Mg5NaNi2O8 in C2/m, monoclinic was studied in r²SCAN+U, where its cell volume per atom equals 9 Å3/atom.

Within r²SCAN+U+rVV10, CuFeRh2O5 in P63/mmc (remark: the magnetic order is undecided) is found to have a maximum local moment m_max of 3.66 Bohr magnetons and a saturation magnetisation μ_0M_s of 0.00 T.

Within r²SCAN, a (001) slab of titanium dioxide (TiO2) in P42/n, tetragonal is found to have a surface energy γ of 0.8 J m⁻². Experimentally, TiO2 (rutile, P42/mnm) has a mean surface energy of 2.2 J/m² (anhydrous surface).

Within r²SCAN, CaNb4Pd2 in P-1 is found to have a magnetic moment per atom of 0.0 μB per atom.

Lu2Zn2O5 in Pc was studied in r²SCAN, where its ρ equals 7.97 g/cm³, its formation energy with respect to competing phases equals 100 meV/atom and its atomization energy per atom equals 5.64 eV per atom.

Within r²SCAN, BaCu2O3 in I41/amd, tetragonal is found to have a formation energy of -1.5 eV per atom.

CuO4Y2 in I4/mmm, tetragonal was studied in r²SCAN, where its computed E_g (direct) equals 1.09 eV.

Within r²SCAN, filled skutterudite Fe4LaSb12 is found to have a shear modulus of 63 GPa and a Young's modulus of 147 GPa. In the lab, it shows a shear modulus of 57 GPa (skutterudite, 298 K, 99% dense) and a Young's modulus of 141 GPa (ultrasound and nanoindentation).

NbO6V2 in C2/m, monoclinic was studied in r²SCAN+U, where its cell volume per atom equals 12 Å3/atom.

SnMo2O5 in Cc was studied in r²SCAN+rVV10, where its magnetic moment per atom equals 0.0 μB per atom.

Within r²SCAN+DMFT at 600 K with a fixed double counting, AuCu2Ni2Pd3 in P4mm, tetragonal is found to have a percentage of magnetic-ion-derived states at the poorer edge of the DMFT gap E_g, reported as 0 if E_g is zero or set by a wide band of 0.00 %.

FeO10SbSc4 in Pm, monoclinic was studied in r²SCAN+U, where its ρ equals 4.70 g/cm³ and its formation energy with respect to competing phases equals 78 meV/atom.

Within r²SCAN, AlSeF7 in Cc is found to have a bulk modulus B_0 of 15 GPa.

Within r²SCAN+U, Fe22O40Zn7 in P1, triclinic is found to have a magnetic moment per atom of 1.0 μB per atom.

B5C2 in Aea2, orthorhombic was studied in r²SCAN, where its magnetic moment per atom equals 0.0 μB per atom.

B2 CoTi (without spin polarization) was studied in r²SCAN, where its bulk modulus B_0 equals 195 GPa. Experiment gives CoTi (Pm-3m) a bulk modulus of 154 GPa.